* lanthanum tantalum oxide La3TaO7 (C222_1): GW (G0W0 from PBEsol) calculated smallest direct gap 5.590 eV [observed: La3TaO7 (orthorhombic weberite, Cmcm): band gap = 4.6 eV]
* nickel platinum arsenide NiPtAs2 (P-3m1): GGA-PBEsol calculated band gap 0.00 eV
* V (vanadium) (Pm-3n): SCAN calculated band gap 0.00 eV [observed: V (Im-3m): band gap = 0 eV (a metal, no gap)]
* CaMg3C8 (Immm): AM05 (remark: doubtful: it includes the strain energy of another functional's geometry) energy of mixing from MgC2 and CaC2 in the P42/mnm structure 30.08 meV/atom
* ordered Cd2Se0.5S0.5Po (I-4): GGA-PBEsol energy of formation -0.37 eV per atom
* Zn2CdGe3As6 (C2): r2SCAN-L density of states within about 0.4 eV of the Fermi level 0.117 states/eV per atom
* CuInSiS4 (I-4), under biaxial strain of +1% in the (001) plane, other dimensions fixed: GGA-PBEsol (remark: without LO-TO splitting) top optical phonon 511 cm⁻¹
* nickel sulfide Ni2S (Cmcm), same cell size and shape as Ni2Se: r2SCAN+rVV10 mean distance to the nearest neighbour 2.159 Å, mean distance from the S site to its 4 nearest neighbours 2.162 Å